Computed values

## tetragonal ScFe4Al8 in I4/mmm
r²SCAN results
theoretical energy band gap: 0.00 eV

## BaRuTeO6 in P312
HSE06 results
theoretical energy band gap: 2.16 eV

## tetragonal RaZnBi2 in I4/mmm
r2SCAN+rVV10 results
theoretical energy band gap: 0.00 eV

## tetragonal tribarium silicate in I4/mcm
HSE06 results
theoretical energy band gap: 5.01 eV

## orthorhombic potassium stannate in Pnma
HSE06 results
theoretical energy band gap: 3.99 eV

## rhombohedral CaMnTe2 in R-3m
HSE06 results
theoretical energy band gap: 1.93 eV

## MgHgSn2P4 in I-4
G0W0 with spin-orbit coupling results
theoretical energy band gap: 1.30 eV

## Lu3AlO6 in R-3
G0W0 with spin-orbit coupling results
theoretical energy band gap: 6.65 eV

## tetragonal Ba3Lu2O6 in I4/mmm
an optimally tuned hybrid with spin-orbit coupling results
theoretical energy band gap: 4.65 eV

## rhombohedral TlZnGaO4 in R3m
r²SCAN results
theoretical energy band gap: 0.86 eV

## cubic ordered Mg0.75Cd0.25Te in P-43m
HSE06 results
theoretical energy band gap: 2.76 eV
measured: Mg0.75Cd0.25Te (alloy, F-43m): band gap = 2.8 eV (film)

## monoclinic Tl2Hg3Te4 in C2/c
HSE06 results
theoretical energy band gap: 1.31 eV
measured: optical gap = 0.9 eV (at an unstated temperature)